DFT results

formula	space group	expt.	functional	remark	result
Cs₂O₈SbSc₂Sm	P1̄	-	r²SCAN	-	ΔH_f -2.78 eV/atom
Hg₃S₄Tl₂	C2	Hg3S4Tl2 (C2/c): volume 25.07 Å³/atom (293 K, diffraction)	r2SCAN+rVV10	-	cell volume per atom 26.0 Å3/atom
Fe₅Li₃S₈	Pm	-	r²SCAN	the magnetic order is undecided	net magnetization 0.00 μ_B/atom
CaCo2O4	P21/m	-	r2SCAN+rVV10	-	net magnetization 0.00 μ_B/atom